DFT results

When Li5BiO (Pna21) is calculated with r2SCAN+rVV10, the average volume per atom is 15.1 Å³ per atom.

When SrZrO3 (R-3m) is calculated with r²SCAN, the net magnetic moment μ is 0.00 μ_B/atom.

When LiAgFeNbO5 (Cmc21) is calculated with r²SCAN, the largest site-resolved magnetic moment is 3.57 μ_B, the μ_0M_s is 0.00 T and the energy gain of the FM state over the most stable alternative spin configuration is -391 meV per magnetic atom.

We ran r²SCAN on NiO (P63/mmc) and found that its theoretical Eg^dir is 2.24 eV. Measurements on NiO (R-3m) find a band gap of 4.0 eV (powder, O K-edge x-ray emission and absorption).

We ran r²SCAN on La2PtGe2 (I41md) and found that its density ρ is 8.26 g cm⁻³, its energy above the lowest-energy combination of other phases is 40 meV per atom, its cohesive energy is 5.33 eV/atom and its DOS at the Fermi level is 0.50 per eV per atom.

We ran r²SCAN on a (110) slab of TiVMnC (I4mm) and found that its E_surf is 2.32 J/m2.

When PtTh3H4O4 (P4/mmm) is calculated with r²SCAN, the average volume per atom is 12.2 Å³ per atom.

When ordered Ge0.5Si0.5Se2 (P2221) is calculated with r2SCAN+rVV10, the net magnetic moment μ is 0.00 μ_B/atom.

When Mo2O3 (R-3c) (double counting: following, bands: r2scan, kelvin: 600) is calculated with r2SCAN+DMFT at 600 K, the proportion of states on the magnetic ions at the poorer edge of the DMFT band gap, defined as 0 if the gap is absent or set by a broad band is 0.00 %.

We ran r²SCAN on Ni6TeO6F6 (R-3) and found that its density ρ is 5.02 g cm⁻³ and its cohesive energy is 4.39 eV/atom.

When InGeSbO6 (P312) is calculated with derived from AFQMC on cohesion (with the RPA's size correction), the correlation part of the cohesive energy is 2.21 eV/atom.

We ran r²SCAN on RbTiCdAs2 (Pmmn) and found that its largest site-resolved magnetic moment is 0.76 μ_B and its energy gain of the FM state over the most stable alternative spin configuration is -31 meV per magnetic atom.

We ran r²SCAN on Nb3Mn (Immm) and found that its net magnetic moment μ is 0.00 μ_B/atom.

We ran r²SCAN on a (210) slab of Ti3Mn8Sn5 (Pm-3m) and found that its E_surf is 1.18 J/m2.

When LaRuF7 (P212121) is calculated with r2SCAN+rVV10, the average volume per atom is 12.1 Å³ per atom.

When Fe9ZnAl17 (I4mm) is calculated with r²SCAN, the net magnetic moment μ is 0.00 μ_B/atom.

When In2WO3 (Cmcm) is calculated with r²SCAN, the density ρ is 7.11 g cm⁻³, the cohesive energy is 5.07 eV/atom and the DOS at the Fermi level is 0.18 per eV per atom.

When TiO(OH) (Pnma) is calculated with r2SCAN+U, the theoretical Eg^dir is 1.63 eV.

When CoNi4Pt (Cmmm) is calculated with r²SCAN, the density ρ is 11.77 g cm⁻³, the energy above the lowest-energy combination of other phases is 21 meV per atom, the cohesive energy is 4.88 eV/atom and the DOS at the Fermi level is 0.87 per eV per atom.

We ran r²SCAN on Li2SiO3 (C2/m) and found that its bulk modulus K is 151 GPa.

We ran r2SCAN+U on Cu3WO5 (P21/m) and found that its average volume per atom is 14.9 Å³ per atom.

When Nb5Fe4Pd (C2/m) is calculated with GGA-PBEsol, the net magnetic moment μ is 0.43 μ_B/atom.

When BeMo2O4 (Ima2) is calculated with r2SCAN+U, the bulk modulus K is 184 GPa.

When a (011) slab of Ca2RuTcO6 (P21/c) is calculated with r²SCAN, the E_surf is 1.46 J/m2.

We ran r²SCAN on PdAgGa2 (P4/nmm) and found that its average volume per atom is 16.8 Å³ per atom.

We ran r²SCAN on Al2B3O7(OH) (Fmm2) and found that its density ρ is 3.61 g cm⁻³, its energy above the lowest-energy combination of other phases is 61 meV per atom and its cohesive energy is 6.26 eV/atom.

We ran r²SCAN on Y2Si5 (Cmcm) (treated as non-magnetic) and found that its density ρ is 3.67 g cm⁻³, its cohesive energy is 4.85 eV/atom and its DOS at the Fermi level is 0.308 per eV per atom.

When PtAlCrSe4 (P21/m) is calculated with r2SCAN+rVV10, the density ρ is 6.10 g cm⁻³, the energy above the lowest-energy combination of other phases is 166 meV per atom and the cohesive energy is 4.11 eV/atom.

We ran r²SCAN on Ca3LaZrNb3O12 (Pc) and found that its rigidity modulus is 73 GPa and its E is 191 GPa.

When CaSiO3 (Imma) is calculated with r²SCAN, the net magnetic moment μ is 0.00 μ_B/atom.

We ran r²SCAN on Ba4Ca3MgSi4 (Pm) and found that its E_form is -0.50 eV/atom.

When CoRh2 (P42/mnm) is calculated with r²SCAN, the average volume per atom is 13.3 Å³ per atom.